## NaLiS2 (space group P3m1, #156), +0.75% biaxial strain in the (0001) plane
HSE06@PBE results
computed minimum direct band gap: 2.301 eV

## ScPb2TaO6 (space group Pmm2, #25)
hybrid DFT (HSE06) results
computed minimum direct band gap: 3.819 eV

## Li2CdGeSe4 (space group I-42m, #121)
HSE03 results
computed minimum direct band gap: 2.064 eV
measured: Li2CdGeSe4 (Pna21): band gap = 2.5 eV (powder, diffuse reflectance)

## AgAl5S8 (space group F-43m, #216), at 6 GPa
hybrid DFT (HSE06) results
computed minimum direct band gap: 2.519 eV

## SnGe3Te4 (space group Pm)
optB88-vdW results
computed minimum direct band gap: 0.267 eV

## MgCdSn2O6 (space group R3, #146)
HSE06@PBE results
computed minimum direct band gap: 3.201 eV

## rhombohedral SbI3 (space group R-3, #148), +3% biaxial strain in the (0001) plane
r2SCAN+D3(BJ) results
computed minimum direct band gap: 2.157 eV
measured: unstrained SbI3 (R-3): band gap = 2.2 eV

## Li2CaGeO4 (space group I-42m, #121)
GW (G₀W₀@PBE) results
computed minimum direct band gap: 6.714 eV

## Mo2S3Se (space group P3m1, #156), +3% uniaxial strain along [1-100], other dimensions held
HSEsol results
computed minimum direct band gap: 1.706 eV

## elpasolite Cs2LiYCl6 (space group Fm-3m, #225)
hybrid DFT (HSE06) results
computed minimum direct band gap: 6.382 eV
measured: band gap = 7.5 eV (estimate from optical spectroscopy)

## YSc6GaN8 (space group Pmm2, #25)
hybrid DFT (HSE06) results
computed minimum direct band gap: 1.261 eV

## InGaSe2, two-dimensional structure, +4.8% biaxial strain in its plane
HSE06@PBE results
computed minimum direct band gap: 1.601 eV